Within r2SCAN+rVV10, Pb substituting for Ge in a sheet of GeS (1 in 16) (remark: doubtful) is found to have an IP of 5.32 eV.
Within PBE0@PBE, a sheet of Hf3Se5S (P31m) (2 layers) is found to have an IP of 6.45 eV.
Experimentally, bulk AgGaSe2 (I-42d) has a band gap of 1.83 eV. Within r²SCAN, the (110) surface of chalcopyrite AgGaSe2 (I-42d) (6.3 Å film) is found to have a calculated bandgap of 1.62 eV.
Within GGA-PBE, CuGaSeTe (Cc) is found to have an incompressibility of 54 GPa.
Within PBE+D3(BJ), Sb at the Ta position (Sb$_{Ta}$) in TaMoS$_4$ (P$\bar{6}$m2) (8.33% Sb) is found to have a near-Fermi-level density of states (DOS, window half-width ≈ 0.4 eV) of 0.251 states/eV per atom.
Within GGA-PBEsol, Ga substituting for Ge in rutile GeO2 (P42/mnm) (1 in 8) is found to have a substitution energy E$_{sub}$ of 1.29 eV.
Zr at the Sr position (Zr$_{Sr}$) in CsCl-type SrCd (3.7% Zr) was studied in r²SCAN, where its near-Fermi-level density of states (DOS, window half-width ≈ 0.4 eV) equals 0.693 states/eV per atom.
RuRh$_3$Al$_4$ (Im$\bar{3}$m) was studied in r²SCAN, where its D$_{calc}$ equals 8.161 g/cm^3, its average nearest-neighbor distance equals 2.577 Å, its cell length a equals 5.950 Å, its Rh–neighbour distance averaged over the 8 closest atoms equals 2.577 Å and its Ru–neighbour distance averaged over the 8 closest atoms equals 2.577 Å.
Within GGA-PBEsol, a (110)-oriented slab of HfRu (about 9 Å thick, with Zr for the outermost Hf) is found to have a WF of 3.92 eV.
The (10$\bar{1}$0) facet of Mg$_4$PBr$_5$ (P$\bar{6}$2m) (6.8 Å film) was studied in GGA-PBE, where its surface formation energy equals 0.09 J m-2.
The (100) facet of monoclinic AlGaO$_3$ (C2/m) (20.9 Å film) was studied in GGA-PBE, where its E$_{vac}$ − E$_{CBM}$ equals 4.17 eV.
A (100) film of GaAl2As3 (about 8 Å thick ({110} on the underlying cubic axes), with P for the outermost As) was studied in HSE06@PBE, where its calculated bandgap equals 1.93 eV.
Within GGA-PBEsol, a neutral Sb vacancy in Cu4SbAs (P4mm) (24-atom cell, from the pure elements) (remark: doubtful) is found to have a formation energy of 1.73 eV.
Ti$_2$PtNiGe$_2$ (R3m) was studied in GGA-PBEsol, where its θ$_D$ from the mean sound velocity equals 386.5 K.
Within GGA-PBE, a neutral Te vacancy (site 2 of 2) in a sheet of MoTe2 (36-atom cell, Te-rich) is found to have a formation energy of 1.74 eV.
scandium orthoaluminate (Cm) was studied in GGA-PBEsol, where its calculated largest energy gap near the Fermi level equals 3.709 eV and its calculated ε(lowest unoccupied) − ε(highest occupied) equals 3.709 eV.